Calculations on Sr2RuPbO6 (P4/mmm) with PBEsol (remark: doubtful) yield a magnetic moment of 0.3 μ_B/atom. With PBE, we obtain for 8H-ZnS (uniaxial strain ε = +1.5% along [0001]) a volume per atom of 20 Å³ per atom. Measurements on unstrained ZnS (8-layer polytype, P63mc) find a volume of 19.71 Å³/atom (diffraction). Calculations on trigonal PVS2Se2 (P3m1) with PBE+D3(BJ) yield a DOS near EF (about ±0.2 eV) of 0.379 states/eV per atom, a spin polarisation near the Fermi level of -11.99 % and a largest single-site spin moment (m_max) of 0.673 μ_B. With r2SCAN, we obtain for trigonal YGa2BN4 (P3m1) (constrained to the ScGa2BN4 lattice) an average electron effective mass of 0.27 m0.